First-principles data

[r2SCAN] rhombohedral Mg2Ni2H3 in R-3m, #166: mean atomic volume = 9.0 Å^3/atom
[r2SCAN] orthorhombic Th4MoRuC4 in Cmmm, #65: largest site-resolved magnetic moment = 0.57 μB, Js = 0.00 T, magnitude of the spin polarization at the Fermi level = 0.0 %, min(E_non-FM) − EFM = -20 meV per magnetic atom
[r²SCAN+rVV10] KNaAl2S4 in I-4: minimum optical phonon frequency at q = 0 = 82 cm^-1, wavenumber of the highest vibrational mode at the Brillouin zone center with TO–LO splitting = 526 cm^-1, average polar-mode frequency ⟨ω⟩ = 122 cm^-1
[r²SCAN+D4] monoclinic Cu2Ga3Se4Br3 in Pm, #6: electron DOS mass = 0.27 m₀, closest approach in energy of the next band to the lowest conduction band in the vicinity of the CBM = 0.28 eV, electron effective mass in the lightest direction = 0.16 m₀, heaviest principal electron mass = 0.63 m₀, interband spacing to the next-higher band at the electron band edge = 0.40 eV, hole DOS mass = 1.72 m₀
[LDA] rhombohedral Zr4C3H in R-3m, #166: inverse absorption coefficient α⁻¹ at 30.4 nm from time-dependent density functional theory = 7.9 nm, inverse absorption coefficient α⁻¹ at 58.4 nm from time-dependent density functional theory = 14.6 nm, TD-DFT reflectivity R at λ = 30.4 nm = 4.08 %, TD-DFT reflectivity R at λ = 58.4 nm = 8.5 %
[anisotropic Eliashberg theory in PBEsol] rhombohedral Ac2Cu2Se in R-3m, #166: superconducting critical temperature Tc (anisotropic Migdal–Eliashberg) = 0.2 K
[r²SCAN+rVV10] Ac2O3 in P-3m1: lowest optical phonon frequency = 81 cm^-1, wavenumber of the highest vibrational mode at the Brillouin zone center with TO–LO splitting = 526 cm^-1, total bandwidth of hyperbolic dispersion = 142 cm^-1, lowest polar phonon frequency = 187 cm^-1
[r2SCAN] triclinic BiSb3O6 in P1, #1: electronic part of the relative permittivity (εel) = 4.92
[r2SCAN] hexagonal Li2AlO2F in P63/mmc, #194: theoretical density = 3.17 g cm⁻³, E_compound − E_competing phases = 16 meV per atom, cohesive energy per atom = 5.24 eV atom⁻¹
[r2SCAN] RuH in Fm-3m: mean atomic volume = 7.8 Å^3/atom
[r²SCAN+D4] triclinic niobium oxide dibromide in P-1, #2, gap: HSE06, wavelength: 473, thickness: 500: theoretical Kane energy at the minimum direct band gap = 0.07 eV
[r²SCAN+rVV10] tetragonal NaLiS in P4/nmm, #129: net magnetization = 0.00 μB/atom
[r2SCAN] rhombohedral Ca2Ni2H3 in R-3m, #166: ΔHf = -0.34 eV atom⁻¹
[r²SCAN+rVV10] trigonal Sn5Sb4Te3 in P3m1, #156: mean atomic volume = 30.0 Å^3/atom
[Boltzmann equation in r²SCAN] cubic LaPtSb in F-43m, #216, temperature: 300: mean phonon Γ/ω at room temperature (r2SCAN BTE) = 13.0 %
[r²SCAN+rVV10] orthorhombic CsAgO in Cmcm, #63: ΔHf = -0.84 eV atom⁻¹
[HSE06] orthorhombic ordered In0.5Ga0.5S in Pmn21, #31: theoretical Eg^dir = 2.73 eV
[HSE06] LaBiO2Te in I4mm: ΔHf = -1.99 eV atom⁻¹
[vdW-DF-cx] Mo2CCl2 in P-3m1: ΔHf = -0.56 eV atom⁻¹
[r2SCAN] orthorhombic CaNiIn2 in Cmcm, #63: width of the energy window where the principal components of Re ε differ in sign = 0.00 eV, C*ab = 3, lightness index L* = 77, a* (+ red, − green) = 0.00, b* value = -3, smallest principal value of ħω_p = 3.68 eV
[PBEsol] tetragonal HfSiS in P4/nmm, #129: intrinsic resistivity at 300 K = 15.8 μΩ cm; vs measured: resistivity 33 μΩ cm (PbFCl-type tetragonal, single crystal, in the basal plane, 300 K, electrical transport)
[r2SCAN] monoclinic bismuth tantalate in C2/c, #15: theoretical density = 9.53 g cm⁻³, cohesive energy per atom = 5.99 eV atom⁻¹; vs measured: BiTaO4 (phase not stated): density 9.149 g/cm³ (from XRD lattice parameters)
[r2SCAN] BiSb in R-3m: theoretical density = 8.00 g cm⁻³, E_compound − E_competing phases = 27 meV per atom, cohesive energy per atom = 2.40 eV atom⁻¹, N(EF) = 0.09 per eV per atom; vs measured: density 8.392 g/cm³ (284.15 K, specific gravity of Bi-Sb alloy)
[r2SCAN] Cs2LiAlF6 in Fm-3m (remark: without LO-TO splitting): highest Γ-point phonon frequency = 519 cm^-1
[r2SCAN] hexagonal Sc2TlC in P63/mmc, #194: r2SCAN electron-phonon resistivity at room temperature in the lowest-resistivity direction = 9.34 μΩ cm, ratio of the largest to the smallest principal resistivity calculated with r2SCAN = 84.49, ρph(77 K) from Ziman's formula with r2SCAN = 2.97 μΩ cm, phonon-limited temperature coefficient of resistivity α (r2SCAN, 300 K) = 0.35 % per K, electron momentum relaxation time at room temperature (Drude model) = 24.7 fs, plasma energy ħω_p (r2SCAN) = 3.77 eV
[vdW-DF-cx] trigonal LiSbTeO6 in P312, #149: net magnetization = 0.00 μB/atom
[HSE06] zinc-blende CdSe in F-43m: theoretical Eg^dir = 1.49 eV; vs measured: band gap 1.7 eV (zincblende, 300 K)
[r2SCAN] rhombohedral RbLiTeO3 in R3m, #160: ΔHf = -1.61 eV atom⁻¹
[r2SCAN] K2Hg3Se4 in Ibam: clamped-ion permittivity ε∞ computed with the r2SCAN functional = 5.79
[PBEsol, at 300 K with vibrations] monoclinic TaSbAs in C2/m, #12: atomic volume at room temperature with phonon contributions (PBEsol) = 20.26 Å^3/atom
[r²SCAN+rVV10] trigonal CaMg5Sb2As2 in P-3m1, #164: theoretical E_gap = 0.93 eV
[r2SCAN] trigonal Li2Pt2Sn in P3m1, #156: color coordinate difference a* − b* = -7